Calculated properties

HSE06 predicts that a (110)-oriented AuAg5 surface (P4/mmm) (8.1 Å thick) has a theoretical energy gap of 0.00 eV.
HSE06 gives ordered NbPd2In0.5Ga0.5 (Pmmm) a theoretical energy gap of 0.00 eV.
PBEsol predicts that a (001)-oriented Au6Cu5 surface (Immm) (5.9 Å thick) has a theoretical energy gap of 0.00 eV.
HSE06 predicts that a (100)-oriented film of Hf4Ru3Ir (thickness ≈ 11 Å, indexed as {110} in the underlying cubic cell, Pt substituted for the outermost Ru) has a theoretical energy gap of 0.00 eV.
r2SCAN predicts that Au2CuAgIn4Te8 (Amm2) has a theoretical energy gap of 0.00 eV.
r2SCAN gives NiAlNO (P4/nmm) a theoretical energy gap of 0.00 eV.
r2SCAN+SOC predicts that a (100)-oriented CaY2As2 surface (P4/mbm) (11.6 Å thick) has a theoretical energy gap of 0.00 eV.
r2SCAN predicts that a (010)-oriented BaAg5Ga2 surface (Immm) (3.8 Å thick) has a theoretical energy gap of 0.00 eV.
HSE12 predicts that a (110)-oriented TaNbCo surface (Fmmm) (4.3 Å thick) has a theoretical energy gap of 0.00 eV.
HSE06 gives ScAg8Zn2 (C2/m) a theoretical energy gap of 0.00 eV.
optB88-vdW predicts that a (110)-oriented Sr2MgBi2 surface (Cmc21) (18.8 Å thick) has a theoretical energy gap of 0.52 eV.
PBEsol gives a (110)-oriented HfVAu4 surface (P4/mmm) (4.9 Å thick) a theoretical energy gap of 0.00 eV.
HSE06 gives ordered Hf0.5Zr1.5Pd (P4mm) a theoretical energy gap of 0.00 eV.
r2SCAN+rVV10 predicts that a (110)-oriented LaAgInGa surface (F-43m) (7.5 Å thick) has a theoretical energy gap of 0.00 eV.
r2SCAN predicts that Fe2CoPt2Ni (P4mm) has a theoretical energy gap of 0.00 eV.
PBEsol predicts that the (110) surface of BaCrO4 (I41/amd) (11.1 Å film) has a theoretical energy gap of 2.40 eV. As measured, bulk BaCrO4 (Pnma) has an optical gap of 2.63 eV (at an unstated temperature).
LDA gives the (001) surface of CoCr2Te4 (C2/m) (11.6 Å film) a theoretical energy gap of 0.00 eV.
PBEsol gives Fe3Co6NiPd5 (Cm) a theoretical energy gap of 0.00 eV.
r2SCANh gives Cd2SnSe3S (Cm) a theoretical energy gap of 2.20 eV.
vdW-DF gives a (100)-oriented AgAl surface (P4/mmm) (7.1 Å thick) a theoretical energy gap of 0.00 eV.
HSE06 gives MnFeCu2Te4 (P-42m) (remark: not the ground state) a theoretical energy gap of 0.00 eV.
HSE06 gives the (10-10) surface of Y3NiZn2Al3 (P-62m) (18.0 Å film) a theoretical energy gap of 0.00 eV.
PBEsol+D3(BJ) predicts that a (110)-oriented CaC4O4 surface (I41/amd) (9.7 Å thick) has a theoretical energy gap of 3.35 eV.
HISS gives CuClI (P-1) a theoretical energy gap of 0.00 eV.
PBEsol+DMFT predicts that a (100)-oriented Cu2MnSiS4 surface (I-42m) (10.6 Å thick) has a theoretical energy gap of 1.91 eV.
HISS gives Ti2Ni2Sn (P42/mnm) a theoretical energy gap of 0.00 eV.
HSE06 gives a (100)-oriented ordered Mg0.5Cd0.5Te surface (Pmn21) (11.4 Å thick) a theoretical energy gap of 2.81 eV.
HSE06 predicts that a (100)-oriented YNi2Al2 surface (I4/mmm) (8.1 Å thick) has a theoretical energy gap of 0.00 eV.
HSE06 gives a (10-10)-oriented film of GdLa2O3 (≈9-Å-thick layer, indices in the ordered crystal's lattice basis) a theoretical energy gap of 0.00 eV.
HSE06 gives the (010) face of blossite (Cu2V2O7) (10.2 Å thick) (remark: not the ground state) a theoretical energy gap of 2.65 eV. Experimentally, bulk Cu2V2O7 (Fdd2) has a band gap of 2.13 eV (powder, diffuse reflectance).
HSE06 gives the (10-10) surface of BaGa5 (P6/mmm) (7.9 Å film) a theoretical energy gap of 0.00 eV.
HSE12s predicts that Ni2H (P-3m1) has a theoretical energy gap of 0.00 eV.